Simulation summary

Task: estimate the PBEsol result for tetragonal lead(II) titanate ((001) plane strained biaxially by +1%).
Answer: volume 12.6 Å³ per atom
Experimentally, unstrained PbTiO3 (P4mm) has a volume of 12.67 Å³/atom (158 K, diffraction).

Q: What does rev-vdW-DF2 give for rhombohedral SnMgSTe (space group R3m) ((0001) plane strained biaxially by -0.5%)?
A: The volume is 25.4 Å³ per atom.

Task: estimate the LDA result for CsCl-type CsBr (space group Pm-3m) (+2.4% biaxial strain in the (110) plane, other dimensions held).
Answer: calculated band gap 4.36 eV
Experiment gives unstrained CsBr (CsCl type, Pm-3m) a band gap of 7.3 eV (mostly low-temperature values).

Task: estimate the HSE06 result for trigonal Al2NP (space group P3m1).
Answer: calculated band gap 0.25 eV

Q: What does PBEsol give for trigonal CrMoN2 (space group P-3m1) ((0001) plane strained biaxially by +2%)?
A: The strain normal to the (0001) plane is -1.065 %.

Q: What does PBEsol give for tetragonal NaLiAsPN4 (space group I-4)?
A: The lattice constant a is 4.947 Å, the lattice constant c is 7.143 Å, the density is 3.645 g/cm³, the mean distance to the nearest neighbour is 1.821 Å, the shortest distance from N to its first shell of neighbours is 1.649 Å and the longest distance from N to its first shell of neighbours is 1.810 Å.

Q: What does WC give for wurtzite lithium fluoride (space group P6_3mc) ((0001) plane strained biaxially by -2%)?
A: The calculated band gap is 7.76 eV.
Measurements on unstrained LiF (Fm-3m) find a band gap of 13.7 eV (single crystal, direct).

Q: What does GFN1-xTB (tight binding) give for tetragonal Co4NiSi10 (space group I4/m) (remark: without LO-TO splitting)?
A: The top optical phonon is 385 cm⁻¹.

Task: estimate the PBEsol result for zinc-blende Si0.5Ge0.5 (space group F-43m) ((001) plane strained biaxially by -1.6%).
Answer: energy relative to the unstrained cell 5.468 meV/atom and mean in-plane stress, positive in tension -2.557 GPa

Q: What does LDA give for TiPdNi2Si4 (space group Pm) (-1% biaxial strain in the (001) plane)?
A: The density of states within about 0.2 eV of the Fermi level is 0.564 states/eV per atom, the energy relative to the unstrained cell is 1.386 meV/atom and the mean in-plane stress, positive in tension is -1.639 GPa.

Q: What does PBEsol give for trigonal FePtNi (space group P3m1) ((0001) plane strained biaxially by +3%)?
A: The net moment is 1.28 μB per atom.

Q: What does PET-MAD-S 1.6 (machine-learned potential) give for monoclinic ordered InAs0.5P0.5 (space group P2_1/m)?
A: The lowest optical phonon at the zone centre (negative if imaginary) is 40.24 cm⁻¹.

Task: estimate the r2SCAN+SOC result for tetragonal GeTiO3 (space group P4mm) (remark: doubtful).
Answer: mean electron mass 1.28 electron masses

Q: What does PBEsol give for cubic manganese ditelluride (MnTe2) (space group Pa-3)?
A: The density of states within about 0.4 eV of the Fermi level is 0.893 states/eV per atom, the spin polarisation near the Fermi level is -75.38 % and the largest spin moment on one atom is 1.216 μB.
In experiments on it, the ordered moment is 4.28 μB (for Mn, at 4 K).

Q: What does r2SCAN give for orthorhombic yttrium metaborate (YB3O6) (space group Ibam) ((100) plane strained biaxially by -1.2%)?
A: The mean electron mass is 0.93 electron masses.

Task: estimate the EAM (force field) result for rhombohedral TiTaCo8Cu2 (space group R3m) (-1% [0001] uniaxial strain).
Answer: energy relative to the unstrained cell 0.778 meV/atom and uniaxial stress, positive in tension -1.995 GPa